DFT results

According to MACE-MPA-0 (machine-learned potential), a (010) slab of Ca2Cu2Sn (C2/c) (d_slab = 11.2 Å) has a surface energy of 0.71 J/m2.
At the r²SCAN level, Cs substituting for Rb in RbICl (P-1) (1 in 10) shows a substitution energy of -0.08 eV.
In experiments on undoped Ag2Mo2O7 (P-1), the band gap is 2.63 eV (diffuse reflectance). According to r²SCAN, the point defect W_Mo (4-fold site) in triclinic disilver dimolybdate (substitution level 1/8) (remark: doubtful: the cell isn't fully relaxed) has a calculated widest gap near the Fermi level of 1.736 eV and a calculated gap between filled and empty levels of 1.736 eV.
According to PET-OMAD-S (machine-learned potential), a neutral C interstitial in Ir7Zn (Fm-3m) (32-atom cell, Ir-rich) has a defect formation energy of 1.49 eV.
According to GGA-PBEsol, the point defect v_N (q = 0) (site 6 of 8) in In6GaAlN8 (Pm) (32-atom cell, μi = μi(pure element)) has a defect formation energy of 1.41 eV.
At the r²SCAN level, the point defect Yb_Cd (q = 0) (6-fold site) in C14 Laves phase YbCd2 (36 atoms/cell) (remark: doubtful) shows a density of states within about 0.4 eV of the Fermi level of 3.711 states/eV per atom.
According to GGA-PBEsol, In6N3PAs2 (P31m) has a volume of 20.9 Å³/atom.
At the r2SCAN+SOC level, the point defect Au_Ag in Ba2AgZn3 (Fmmm) (substitution level 1/4) shows a density of states within about 0.4 eV of the Fermi level of 0.687 states/eV per atom.